[DFT (r2SCAN)] ThMo2Si2C (P4/mmm, No. 123): density ρ = 8.51 g/cm³, energy relative to competing phases = -49 meV per atom, crystal binding energy relative to isolated atoms = 6.24 eV atom⁻¹, DOS at the Fermi level = 0.41 per eV per atom
[r²SCAN+rVV10] sodium thioantimonite (Na3SbS3) (P213, No. 198), (100) face: ionisation energy = 5.03 eV
[DFT (r2SCAN)] RbGeIO6 (P312, No. 149): total magnetic moment per atom = 0.00 μB per atom
[r²SCAN+DMFT at 600 K with a fixed double counting] Co2MnAl (Fm-3m, No. 225): visible light transmittance of a 10 nm metal film (DMFT) = 18 %, energy gap of the paramagnetic phase in the DMFT optical-response calculation = 0.0 eV, DMFT optical spectral weight below 0.5 eV relative to band theory = 41 %, α(5000 nm) from DMFT = 20.7 per μm, DMFT reflectance at 5000 nm = 79 %, solar absorptance αs of a planar surface (DMFT) = 39 %
[r²SCAN with independent particles and HSEsol's gap, where absorption reaches 1 per μm] Cu3TaTe3S (R3m, No. 160), gap: own, wavelength: 589, thickness: 500 (remark: by direct transitions alone, 0.82 eV above the indirect gap): absorption onset (α = 1 μm⁻¹) = 2.51 eV
[DFT (r2SCAN)] Ag2MnSiS4 (I-4): E_f = -0.65 eV atom⁻¹
[r²SCAN+U] ZrV3O9 (C2/c, No. 15): frequency of the lowest-lying optic mode at the zone centre = 51 1/cm
[DFT (r2SCAN)] FeCo4Al3 (P4/mmm, No. 123): density ρ = 6.81 g/cm³, energy relative to competing phases = 21 meV per atom, crystal binding energy relative to isolated atoms = 4.73 eV atom⁻¹, DOS at the Fermi level = 0.23 per eV per atom
[r²SCAN with independent particles and HSE06's gap] Cu2ZnGeSe2S2 (Pmn21, No. 31): variation of the optical absorption onset with polarisation = 0.23 eV, electronic contribution to the relative permittivity at the independent-particle level = 7.64, photovoltaic efficiency limit for an absorber thickness of 500 nm = 28.1 %, linear absorption coefficient at a wavelength of 589 nm = 5.18 per μm
[phonons alone in r²SCAN, at 300 K] Ca3LaIn4 (R-3m, No. 166): electronic mean free path ℓ at room temperature from r²SCAN, with any spin–orbit coupling correction included = 4.8 nm, electron-phonon resistivity ρe-ph at room temperature = 37.48 μΩ cm
[an independent-particle absorption spectrum (r²SCAN, shifted to HSE06's gap)] perovskite potassium magnesium hydride: theoretical optical absorption edge minus bandgap = 2.30 eV, optical birefringence at 589 nm = 0.000, refractive index n (λ = 589 nm) = 1.81
[DFT (r2SCAN)] Hg4In2O7 (P63/mmc, No. 194): density ρ = 9.16 g/cm³, energy relative to competing phases = 166 meV per atom, crystal binding energy relative to isolated atoms = 2.84 eV atom⁻¹, DOS at the Fermi level = 0.09 per eV per atom
[DFT (r2SCAN)] La4ThSb5 (I4/m): density ρ = 6.71 g/cm³, energy relative to competing phases = 1 meV per atom, crystal binding energy relative to isolated atoms = 4.91 eV atom⁻¹, DOS at the Fermi level = 0.27 per eV per atom
[DFT (r2SCAN)] AgGaAl4S8 (F-43m, No. 216): rigidity modulus = 36 GPa, E-modulus = 94 GPa
[DFT (r2SCAN)] ScNiIrSi3 (I4/mmm, No. 139): average volume per atom = 15.0 Å³/atom
[DFT (r2SCAN)] TiNb3C4 (R-3m, No. 166): average volume per atom = 11.0 Å³/atom
[r²SCAN+rVV10, from the Fermi surface] Sc2BiSe (R-3m, No. 166): ⟨ħω_p⟩ = 3.70 eV
[DFT (r2SCAN)] GeIrS(001) surface (P21/c, No. 14): γ_surf = 1.15 J/m2
[DFT (r2SCAN)] TaMo2O6 (P42/mnm, No. 136): B0 = 233 GPa
[DFT (r2SCAN)] Co6H (P-31m): rigidity modulus = 108 GPa, E-modulus = 278 GPa
[DFT (r2SCAN)] LaScPt (P4/nmm, No. 129): density ρ = 8.40 g/cm³, energy relative to competing phases = -7 meV per atom, DOS at the Fermi level = 1.06 per eV per atom
[DFT (r2SCAN)] ZrNb2C3 (Immm, No. 71): relative width of the superconducting gap distribution on the Fermi surface in r2SCAN, with any spin-orbit coupling correction = 31 %, clean-limit London penetration depth (r2SCAN, with any spin-orbit correction) = 43 nm, intrinsic coherence length ξ0 (r²SCAN, SOC-corrected where applicable) = 62 nm, λ × mean-squared phonon energy from r2SCAN (SOC correction included, if any) = 1253 meV², logarithmic average phonon frequency ω_log in r2SCAN, including any spin-orbit correction = 28.1 meV
[r²SCAN+U] NiTi2O5 (Cmcm), temperature: 300, grain: 4: four-phonon contribution to the total scattering rate of heat-carrying phonons at room temperature (BTE, r2SCAN+U) = 7.0 %, phonon mean free path at 50% cumulative lattice thermal conductivity at room temperature (BTE, r2SCAN+U) = 56.9 nm
[DFT (r2SCAN)] Ti4BN3 (Cmcm): rigidity modulus = 186 GPa, E-modulus = 453 GPa
[r²SCAN+rVV10] As2P3Se9 (P21/c, No. 14): rigidity modulus = 15 GPa, E-modulus = 36 GPa
[r²SCAN+U] Y3MoO6(21-34) surface (R-3, No. 148): γ_surf = 1.41 J/m2
[Boltzmann transport at a constant relaxation time (r²SCAN's bands fitted to HSE06's, with spin-orbit coupling)] Sb2Te2S (R-3m, No. 166), temperature: 600, bands: hse06, doping: 19: thermopower at n = 10¹⁹ cm⁻³ and T = 600 K within the constant scattering time approximation = -267 uV/K, electron conductivity effective mass at 600 K and a carrier concentration of 10¹⁹ cm⁻³ = 0.20 mₑ, Nv*K* (n-type, 10¹⁹ cm⁻³, 600 K) = 3.0, maximum n-type power factor at 600 K (τ = 10 fs) = 26.6 μW/(cm K²), (S²σ)_max for electron doping along the highest-PF axis (CRTA, τ = 10 fs, T = 600 K) = 56.0 μW/(cm K²), n-type power factor anisotropy at 600 K (best-axis peak over worst-axis value at the same doping) = 1.1
[hybrid DFT (HSE06)] Ag2CdSiTe3S (Cm, No. 8): theoretical Eg = 1.19 eV
[a model fitted to full electron-phonon transport (PBEsol, on bands fitted to HSE06's)] Cd4OS3 (P-43m, No. 215): optimal orientation-averaged n-type S²σ from a model fitted to full e-ph matrix elements = 5.2 μW/(cm K²)
[r²SCAN+rVV10] BiIn2GaS6 (P21/m, No. 11): rigidity modulus = 25 GPa, E-modulus = 62 GPa
[rev-vdW-DF2] Ta2Te (P4/nmm, No. 129): total magnetic moment per atom = 0.00 μB per atom
[hybrid DFT (HSE06)] alpha-aluminum phosphate: average volume per atom = 13.4 Å³/atom; vs experimental value: volume = 12.88 Å³/atom (298 K, diffraction)